{"formula": "Hg2Zn3Se4Te", "sg": "R3m", "xc": "BEEF-vdW", "calculated energy gap [eV]": 0.00}
{"formula": "LuSbO4", "sg": "I41/a", "xc": "PET-OMat-S+D3(BJ) (machine-learned potential)", "remark": "doubtful: the cell is unstable against strain in DFT", "elastic constant C11 [GPa]": 283.1, "elastic constant C12 [GPa]": 138.3, "elastic constant C13 [GPa]": 72.65, "elastic constant C33 [GPa]": 230.3, "elastic constant C44 [GPa]": 26.08}
{"formula": "In2Zn", "sg": "I4/mcm", "xc": "vdW-DF-cx", "E_f [eV per atom]": 0.04}
{"formula": "CoPdNi4", "sg": "F-43m", "xc": "DFT (r2SCAN)", "D(E) averaged from about 0.2 eV below to about 0.2 eV above EF [states/eV per atom]": 1.183, "spin polarization ratio near the Fermi energy [%]": -76.16, "GH [GPa]": 63.57, "VRH Young's modulus [GPa]": 165.4, "elastic constant C11 [GPa]": 198.6, "elastic constant C12 [GPa]": 108.2}
{"formula": "TaCu3Se2Te2", "sg": "Cmm2", "xc": "DFT (r2SCAN)", "lowest ω_opt(Γ) (< 0 if imaginary) [1/cm]": 66.50, "average lattice thermal conductivity at 300 K [W m⁻¹ K⁻¹]": 4.122, "mean phonon thermal conductivity κph at 300 K, excluding phonon-isotope scattering [W m⁻¹ K⁻¹]": 4.161}
{"formula": "ZrWTa2C4", "sg": "Cmmm", "case": "lattice parameters set to Ta2WTiC4 values", "xc": "rev-vdW-DF2", "D(E) averaged from about 0.2 eV below to about 0.2 eV above EF [states/eV per atom]": 0.290}
{"formula": "AgPtY2", "sg": "Amm2", "xc": "hybrid DFT (HSE06)", "volume [Å^3/atom]": 23.4}
{"formula": "AgScMnCl6", "sg": "P312", "case": "on the lattice of KScMnCl6", "xc": "MACE-MPA-0 (machine-learned potential)", "remark": "doubtful: it relaxed to a cell whose proportions differ from the given one's by over 8%; without LO-TO splitting", "ω_max(Γ) [1/cm]": 240}
{"formula": "antifluorite lithium oxide", "case": "under +6.75% shear between [001] and [110]", "xc": "optB88-vdW", "calculated energy gap [eV]": 5.26, "measured": "unstrained Li2O (Fm-3m): optical gap = 6.6 eV (optical absorption)"}
{"formula": "InCo2B2", "sg": "Cmmm", "xc": "LAK", "D(E) averaged from about 0.4 eV below to about 0.4 eV above EF [states/eV per atom]": 0.479}
{"formula": "CuPdLa2Ge2", "sg": "P-6m2", "case": "uniaxial strain ε = +0.8% along [1-100]", "xc": "SevenNet-0 (machine-learned potential)", "remark": "without LO-TO splitting", "ω_max(Γ) [1/cm]": 186}
{"formula": "ZnCu3", "sg": "P4/mmm", "xc": "DFT (PBEsol)", "basal-plane ρλ [10⁻¹⁶ Ω m²]": 6.887, "ρλ figure of merit for c-axis transport [10⁻¹⁶ Ω m²]": 7.548}
{"formula": "CuSiAsTe", "sg": "R3m", "xc": "HLE17", "D(E) averaged from about 0.2 eV below to about 0.2 eV above EF [states/eV per atom]": 0.218, "average vF [10⁵ m/s]": 3.355}
{"formula": "AgMgKTe2", "sg": "I-4m2", "xc": "DFT (r2SCAN)", "density [g cm⁻³]": 4.556, "mean distance to the closest neighbouring atom [Å]": 3.044, "lattice parameter along the a axis [Å]": 4.497, "cell length c [Å]": 15.37, "mean K-site bond distance (CN = 8) [Å]": 3.802}
{"formula": "ZnK4Sb2", "sg": "R-3m", "xc": "PET-MAD-S 1.6 (machine-learned potential)", "GH [GPa]": 5.20, "VRH Young's modulus [GPa]": 13.76, "elastic constant C11 [GPa]": 23.31, "elastic constant C12 [GPa]": 7.81, "elastic constant C13 [GPa]": 5.80, "elastic constant C33 [GPa]": 32.17}
{"formula": "Tl3NbO4", "sg": "Imm2", "xc": "DFT (PBEsol)", "directionally averaged hole effective mass (harmonic mean) [m_e]": 0.911, "GH [GPa]": 10.82, "VRH Young's modulus [GPa]": 27.76, "Poisson's ratio (Voigt–Reuss–Hill average)": 0.283, "polycrystalline longitudinal elastic wave velocity vl [km s⁻¹]": 2.160}
{"formula": "BiAl2Ga2Sb3", "sg": "C2", "xc": "r2SCAN+rVV10", "volume [Å^3/atom]": 29.5}
{"formula": "Ni5SiAs", "sg": "P4/mmm", "case": "-0.5% uniaxial strain along [001]", "xc": "hybrid DFT (HSE06)", "D(E) averaged from about 0.2 eV below to about 0.2 eV above EF [states/eV per atom]": 0.397, "energy difference ΔE with respect to the unstrained lattice [meV/atom]": 0.092, "uniaxial tensile stress (negative in compression) [GPa]": -0.548}
{"formula": "BSbO4", "sg": "F-43m", "xc": "WC", "volume [Å^3/atom]": 19.0}
{"formula": "BiSb3Se4Te2", "sg": "Pm", "xc": "vdW-DF3-opt1", "remark": "doubtful: the gap is so narrow that the bands may be inverted", "effective mass of electrons [m_e]": 0.11}
{"formula": "Al2Co2Ti", "sg": "I4/mmm", "case": "under 4 GPa", "xc": "DFT (r2SCAN)", "net spin moment [Bohr magnetons per atom]": 0.67}
{"formula": "AgCu3YMg", "sg": "R3m", "xc": "r2SCAN-L", "volume [Å^3/atom]": 16.7}
{"formula": "Ag4RuTi3", "sg": "P4/mmm", "case": "lattice parameters set to Ti3RuPd4 values", "xc": "r2SCAN+D3(BJ)-ATM", "net spin moment [Bohr magnetons per atom]": 0.07}
{"formula": "ZnHf2N", "sg": "P63/mmc", "xc": "DFT (PBEsol)", "remark": "without LO-TO splitting", "ω_max(Γ) [1/cm]": 557}